Q: What does GGA-PBE give for Sb2FeAlO6 [C2/m, no. 12]?
A: The density of states within about 0.2 eV of the Fermi level is 0.297 states/eV per atom and the spin polarisation near the Fermi level is -62.81 %.

Q: What does GGA-PBE give for ZrHfSiGe [Pm, no. 6] (remark: doubtful: it includes the strain energy of another functional's geometry)?
A: The formation energy is -0.8 eV per atom.

Q: What does PBE+D3 give for rutile SnO2 [P42/mnm] (remark: without LO-TO splitting)?
A: The highest zone-center phonon frequency is 700 cm⁻¹.
Experiment gives it a highest zone-centre phonon of 776 cm⁻¹ (rutile, single crystal, B2g, Raman).

Task: estimate the GGA-PBEsol result for Mo3Ru3P2 [Pm] (at 6 GPa).
Answer: volume 14 Å³ per atom

Task: estimate the PBE0@PBE result for GeSi2N4 [P21/m, no. 11] (-3% biaxial strain in the (001) plane, other dimensions held).
Answer: calculated smallest direct gap 6.433 eV

Task: estimate the GGA-PBEsol result for InGa4As5 [I-4m2] (-3% biaxial strain in the (110) plane).
Answer: volume 23 Å³ per atom

Task: estimate the HSE06@PBE result for collinsite (MgCa2H4P2O10).
Answer: calculated smallest direct gap 7.636 eV

Q: What does PET-OMat-S (machine-learned potential) give for CsGaRe2O6 [P4/mmm] (-3% biaxial strain in the (001) plane)?
A: The energy relative to the unstrained cell is 32.09 meV/atom and the mean in-plane stress, positive in tension is -13.27 GPa.

Q: What does MACE-MPA-0+D3(BJ) (machine-learned potential) give for ordered Cd0.2Hg0.8S [I-4m2, no. 119]?
A: The volume is 26 Å³ per atom.

Q: What does GGA-PBEsol give for a two-dimensional (2D) nanosheet of PbSe (+1.2% biaxial strain in its plane)?
A: The lowest optical phonon at the zone centre (negative if imaginary) is 32.74 cm⁻¹.

Q: What does PET-OMAD-S (machine-learned potential) give for SnGe2Pb2 [R3m, no. 160]?
A: The bulk modulus is 39 GPa.

Task: estimate the GGA-PBEsol result for Cs2AgCuO2 [C2/m].
Answer: formation energy -0.9 eV per atom

Q: What does GGA-PBE give for VNb2WO8 [Pm, no. 6] (+3% uniaxial strain along [100])?
A: The density of states within about 0.4 eV of the Fermi level is 0.577 states/eV per atom and the largest spin moment on one atom is 0.000 μB.

Task: estimate the WC result for a sheet of SnPbSeTe (remark: doubtful).
Answer: electron affinity 3.4 eV

Task: estimate the r²SCAN result for hexagonal HfB2.
Answer: volume 10 Å³ per atom
In experiments on it, the volume is 9.90 Å³/atom (diffraction).

Task: estimate the r²SCAN result for NiMn2Si [F-43m, no. 216] (on the lattice of Mn2RuSi).
Answer: density of states within about 0.2 eV of the Fermi level 1.251 states/eV per atom, mean Fermi velocity 1.938 10⁵ m/s, spin polarisation near the Fermi level -72.24 % and largest spin moment on one atom 3.846 μB

Task: estimate the GGA-PBE result for a sheet of C (+2% uniaxial strain in its plane, at right angles to a shortest lattice vector).
Answer: work function 4.5 eV

Task: estimate the GGA-PBEsol result for WMoGe2Si2 [C2/m] (+1.5% biaxial strain in the (010) plane).
Answer: volume 14 Å³ per atom

Task: estimate the revPBE result for NiCuAl3 [P3m1].
Answer: density of states within about 0.2 eV of the Fermi level 0.199 states/eV per atom

Task: estimate the PBE+U result for Ti2SrCaO6 [Pmm2, no. 25] (+1.5% uniaxial strain along [100]).
Answer: calculated smallest direct gap 2.641 eV

Task: estimate the SCAN result for Pt.
Answer: elastic constant C44 29.74 GPa
When it is measured, the C44 is 76.5 GPa (single crystal, 300 K).

Task: estimate the MACE-MPA-0 (machine-learned potential) result for NiCdO2 [P3m1, no. 156] (remark: doubtful: it relaxed to a cell whose proportions differ from the given one's by over 8%).
Answer: elastic constant C44 13.07 GPa, Poisson's ratio (Hill average) 0.414, longitudinal speed of sound in a polycrystal 4.535 km/s, transverse speed of sound in a polycrystal 1.737 km/s and elastic Debye temperature 240.6 K

Q: What does GFN1-xTB (tight binding) give for Ga2In2As3Sb [R3m, no. 160] (-1.5% uniaxial strain along [0001])?
A: The energy relative to the unstrained cell is 1.459 meV/atom and the uniaxial stress, positive in tension is -1.142 GPa.

Task: estimate the PBE+D3(BJ) result for InBi [P63/mmc].
Answer: calculated band gap 0.0 eV

Task: estimate the PET-OMat-S+D3(BJ) (machine-learned potential) result for In2SeS [R3m].
Answer: formation energy -0.5 eV per atom

Q: What does PET-MAD-S 1.6+D3(BJ) (machine-learned potential) give for Sb2S3 [R-3m, no. 166]?
A: The formation energy is -0.3 eV per atom.
Experiment gives Sb2S3 (amorphous) a formation enthalpy of -35.2 kcal/mol (298 K, orange form).

Q: What does GGA-PBE give for MoP [P-6m2] (-1.6% biaxial strain in the (0001) plane)?
A: The density of states within about 0.2 eV of the Fermi level is 0.370 states/eV per atom, the mean Fermi velocity is 6.472 10⁵ m/s, the energy relative to the unstrained cell is 9.177 meV/atom and the mean in-plane stress, positive in tension is -6.283 GPa.

Q: What does r²SCAN give for NbBiPb2O6 [Amm2, no. 38] (-2% biaxial strain in the (010) plane)?
A: The hole mass (harmonic mean over directions) is 0.683 m_e, the energy relative to the unstrained cell is 3.978 meV/atom and the mean in-plane stress, positive in tension is -1.935 GPa.

Task: estimate the GGA-PBE result for Ti2O3 [R-3m, no. 166] (at 1.5 GPa).
Answer: lattice constant a 6.244 Å, lattice constant c 9.694 Å, density 2.188 g/cm³, mean distance to the nearest neighbour 1.816 Å, shortest distance from Ti to its first shell of neighbours 1.816 Å and longest distance from Ti to its first shell of neighbours 1.816 Å
As measured, Ti2O3 (corundum type, R-3c) at ambient pressure has a density of 4486 kg/m³.

Q: What does PET-OMAD-S (machine-learned potential) give for Ti2ZrHfSi4 [Pm, no. 6] (remark: without LO-TO splitting)?
A: The highest zone-center phonon frequency is 432 cm⁻¹.

Task: estimate the PET-OMAD-S (machine-learned potential) result for GaSb [P4/mmm, no. 123] (at 6 GPa).
Answer: volume 21 Å³ per atom

Q: What does LDA give for ZrPbO3 [Amm2, no. 38] (+2% biaxial strain in the (001) plane)?
A: The calculated smallest direct gap is 2.742 eV.